Calculated properties

According to vdW-DF3-opt2, TiMoPd (space group P4/nmm) (on the lattice of VMoPd) has a density of states within about 0.2 eV of the Fermi level of 0.623 states/eV per atom.

At the SG4 level, AgCuGa (space group Cc) (remark: doubtful: it includes the strain energy of another functional's geometry) shows a formation energy of -0.05 eV/atom.

According to HSE06, the Zn-La-Pt-Al compound ZnLaPt2Al2 (space group No. 164) (on the lattice of MgLaPt2Al2) has a density of states within about 0.2 eV of the Fermi level of 0.400 states/eV per atom.

At the r²SCAN level, MgS2SeTeZn3 (space group No. 6) shows a hole mass (harmonic mean over directions) of 0.491 m_e, a highest zone-centre vibration of the computed cell of 378.9 cm⁻¹ and an energy of mixing from Zn4S2SeTe and Mg4S2SeTe in the Pm structure of 41.26 meV/atom.

According to r2SCAN+SOC, the Sr-Zn-Tl compound Sr4ZnTl (space group No. 123) has a formation energy of -0.27 eV/atom.

At the r²SCAN level, the lanthanum nickel silicide La2Ni3Si (space group No. 187) shows a density of 6.753 g/cm³, a mean distance to the nearest neighbour of 2.601 Å, a lattice constant a of 4.068 Å, a lattice constant c of 8.269 Å and a mean distance from the Si site to its 3 nearest neighbours of 2.349 Å.

Measurements on TiAl (tetragonal P4/mmm) find a = 2.831, c = 4.067 Å (phase in multiphase Ta-doped Ti-Al alloy, XRD Rietveld refinement). Measurements on TiAl (γ, P4/mmm) find a density of 3.7 g/cm³. At the r²SCAN level, L10 titanium aluminide shows a lattice constant a of 2.812 Å, a lattice constant c of 4.061 Å, a density of 3.871 g/cm³, a mean distance to the nearest neighbour of 2.812 Å and a shortest distance from Al to another atom of 2.812 Å.

According to PBEsol, the tin lead hafnium oxide SnPbHf2O6 (space group No. 160) has a shear modulus (Hill average) of 59.03 GPa, a Young's modulus (Hill average) of 154.4 GPa, a highest zone-centre vibration of the computed cell of 800.4 cm⁻¹, an energy of mixing from PbHfO3 and SnHfO3 in the R3c structure of 3.759 meV/atom, a Poisson's ratio (Hill average) of 0.308 and a longitudinal speed of sound in a polycrystal of 4.842 km/s.

At the PET-OMat-S (machine-learned potential) level, the Pt-Co-In compound Pt2CoIn (space group No. 123) shows a formation energy of -0.19 eV/atom.

According to r2SCAN+D3(BJ), In3GaSe3S (space group Cm) (+1.5% uniaxial strain along [001]) has a lattice constant a of 16.67 Å, a lattice constant b of 3.896 Å, a lattice constant c of 6.889 Å, a density of 5.117 g/cm³, a mean distance to the nearest neighbour of 2.535 Å and a shortest distance from Se to its first shell of neighbours of 2.465 Å.

At the r²SCAN level, tetragonal GaMn3 (+2% uniaxial strain along [001]) shows a volume of 13.4 Å³/atom.

According to r²SCAN, D019 titanium trialuminide has a density of states within about 0.2 eV of the Fermi level of 0.558 states/eV per atom.

According to PET-OMAD-S (machine-learned potential), AlGaNP (space group No. 156) (remark: without LO-TO splitting) has a highest zone-center phonon frequency of 704 cm-1.

According to M06-SX, RuAl3 (space group P-3m1) has a density of states within about 0.2 eV of the Fermi level of 0.363 states/eV per atom.

At the HSE06+D3(BJ) level, BF4H3O (space group No. 2) (at 6 GPa) (remark: without LO-TO splitting) shows a highest zone-center phonon frequency of 3348 cm-1.

According to PBEsol, the Nb-W-Mo compound NbW4Mo (space group No. 12) (-3% uniaxial strain along [010]) has a lowest optical phonon at the zone centre (negative if imaginary) of 141.3 cm⁻¹.

According to r²SCAN, TaCu2Al3 (space group P4/mmm) has a volume of 14.1 Å³/atom.

According to BLYP, the magnesium yttrium scandium arsenide MgY2ScAs (space group No. 123) has a volume of 31.0 Å³/atom.

According to r²SCAN, the osmium iron phosphide OsFeP4 (space group No. 10) has a highest zone-centre vibration of the computed cell of 511.8 cm⁻¹.

At the PET-OMat-S (machine-learned potential) level, the tantalum cobalt germanide Ta4CoGe (space group No. 97) shows a highest zone-centre vibration of the computed cell of 275.5 cm⁻¹.

At the LDA level, Nowotny–Juza AsCdLi shows a volume of 19.4 Å³/atom.

At the PBEsol level, the Zr-Hf-Al compound Zr6HfAl (space group No. 187) shows an elastic constant C33 of 181.1 GPa, an elastic constant C44 of 38.41 GPa, a Poisson's ratio (Hill average) of 0.324, a longitudinal speed of sound in a polycrystal of 4.609 km/s, a transverse speed of sound in a polycrystal of 2.351 km/s and an elastic Debye temperature of 282.5 K.

At the LDA level, GeSn (space group No. 53) (on the lattice of SiSn) shows a density of states within about 0.2 eV of the Fermi level of 0.068 states/eV per atom.

At the PBEsol level, the yttrium scandium indium nitride YSc3In2N6 (space group No. 156) shows a formation energy of -1.25 eV/atom.

According to PBEsol, the lanthanum molybdenum oxide La6MoO12 (space group No. 148) (remark: doubtful) has a mean electron effective mass of 4.88 m_e.

Experiment gives Si (Ia-3) a Debye temperature of 517 K (polycrystal, calorimetric, low-temperature heat capacity). Experiment gives Si (Fd-3m) a Vickers hardness of 12 GPa and a transverse speed of sound of 5.34 km/s. Experiment gives Si (cubic, Fd-3m) a longitudinal speed of sound of 9 km/s. At the r²SCAN level, Si (space group Ia-3) shows a Vickers hardness (empirical estimate) of 11.67 GPa, a longitudinal speed of sound in a polycrystal of 8.777 km/s, a transverse speed of sound in a polycrystal of 5.511 km/s and an elastic Debye temperature of 685.1 K.

At the r2SCAN+D3(BJ)-ATM level, the yttrium copper silver selenide Y2CuAgSe4 (space group No. 8) (remark: doubtful: it includes the strain energy of another functional's geometry) shows an energy of mixing from YCuSe2 and YAgSe2 in the C2/m structure of 23.80 meV/atom.

Experiment gives ZnSe (F-43m) a bulk modulus of 64 GPa. According to PBEsol, wurtzite ZnSe (space group P63mc) has a bulk modulus of 65 GPa.

At the BEEF-vdW level, the lanthanum germanide La3Ge (space group No. 139) shows a volume of 29.9 Å³/atom.

At the PBEsol level, O4PbSi (space group No. 13) (on the lattice of SnSiO4) shows a calculated smallest direct gap of 1.465 eV.

According to PET-OMat-S (machine-learned potential), the silver zinc aluminum telluride AgZn2AlTe4 (space group No. 121) has a lowest optical phonon at the zone centre (negative if imaginary) of 38.37 cm⁻¹, a mean lattice thermal conductivity at 300 K of 3.536 W/(m K), a lattice thermal conductivity across the c axis at 300 K of 3.635 W/(m K), a lattice thermal conductivity along the c axis at 300 K of 3.338 W/(m K) and a mean lattice thermal conductivity at 300 K with a single isotope of each element of 3.574 W/(m K).

According to r2SCAN+rVV10, Al3BP4 (space group No. 115) has a calculated band gap of 1.22 eV.